DFT results

Ag3Cu3P2S8 in No. 1
functional: HSE
calculated minimum vertical gap between the valence and conduction bands: 2.53 eV
lab value: Ag1.5Cu1.5PS4 (alloy, Pmn21): band gap 2.37 eV (diffuse reflectance)

BiMg2O2(PO4) in No. 63
functional: HSE
calculated minimum vertical gap between the valence and conduction bands: 5.08 eV

RbMgBO3 in P213
functional: HSE
calculated minimum vertical gap between the valence and conduction bands: 6.28 eV
density ρ: 3.33 g/cm3
energy above the convex hull of competing phases: 0 meV/atom

CdRh2O4 in No. 227
functional: r2SCANh
calculated minimum vertical gap between the valence and conduction bands: 2.28 eV
density ρ: 7.55 g/cm3
energy above the convex hull of competing phases: -75 meV/atom

ScInS3 in No. 148
functional: HSE
calculated minimum vertical gap between the valence and conduction bands: 2.81 eV

Zn2TeS in Cm
functional: HSE
calculated minimum vertical gap between the valence and conduction bands: 2.11 eV
calculated SOC-corrected band gap: 1.99 eV
lab value: ZnS0.5Te0.5 (alloy): band gap 2.36 eV

Cs2NiCl5 in No. 123
functional: HSE
calculated minimum vertical gap between the valence and conduction bands: 1.84 eV
calculated SOC-corrected band gap: 1.80 eV

Li2Tl2GeTe4 in No. 42
functional: r2SCAN+rVV10
calculated minimum vertical gap between the valence and conduction bands: 0.79 eV

HgGa4As4Se in R3m
functional: HSE
calculated minimum vertical gap between the valence and conduction bands: 0.99 eV

Sr3ZnON2 in P4/mmm
functional: HSE
calculated minimum vertical gap between the valence and conduction bands: 1.94 eV

CaAl2Se4 in Cccm
functional: HSE
calculated minimum vertical gap between the valence and conduction bands: 4.06 eV

AsPO5 in No. 19
functional: HSE
calculated minimum vertical gap between the valence and conduction bands: 4.70 eV
calculated SOC-corrected band gap: 4.69 eV